DFT results

MACE-MPA-0 (machine-learned potential) predicts that CrPt5 (P4/mmm) has a bulk modulus of 233 GPa.

HSE06+D3 gives C8H8Br4 (P21/c, no. 14) ((001)-plane biaxial strain: +2.25%) a volume of 14.2 Å³/atom. Experiment gives unstrained C8H8Br4 (P21/c) a volume of 13.40 Å³/atom (173 K, diffraction).

SevenNet-0 (machine-learned potential) predicts that Al4CdSb4Se (R3m, no. 160) has a shear modulus (Hill average) of 16.03 GPa, a Young's modulus (Hill average) of 43.24 GPa, an elastic constant C11 of 68.98 GPa, an elastic constant C12 of 35.82 GPa, an elastic constant C13 of 35.50 GPa and an elastic constant C33 of 76.93 GPa.

MS2 gives Nb3V3RhGa (R3) a calculated band gap of 0.00 eV.

PET-OMat-S (machine-learned potential) gives Zn5Ag (Cmmm, no. 65) a volume of 15.4 Å³/atom.

r2SCAN gives HfZr3O8 (I-42m) (+0.75% biaxial strain in the (100) plane) a median energy of the optical transitions of 8.772 eV, an energy relative to the unstrained cell of 1.412 meV/atom and a mean in-plane stress, positive in tension of 3.045 GPa.

RPA@r2SCAN predicts that Zn2PbO3 (Immm, no. 71) has a formation energy of -1.42 eV/atom.

mBEEF gives Na3NiO2 (P42/mnm) (no spin) (remark: doubtful: it includes the strain energy of another functional's geometry) an energy relative to the ferromagnetic start of 707.1 meV per Ni atom.

vdW-DF-cx gives C2H6Cl5SeTa (Cmc21) (remark: doubtful: it includes the strain energy of another functional's geometry) a formation energy of -0.70 eV/atom.

PBEsol predicts that Ga4B3N6As (R3m, no. 160) has a volume of 10.1 Å³/atom.

LDA+U predicts that MgZnO2 (P3m1) (-3% uniaxial strain along [11-20]) has an electron effective mass of 0.28 m_e.

r2SCAN gives Cr3Ir (Pm-3n) (+1.5% biaxial strain in the (001) plane) a volume of 12.4 Å³/atom. Measurements on unstrained Cr3Ir (Pm-3n) find a volume of 12.71 Å³/atom (diffraction).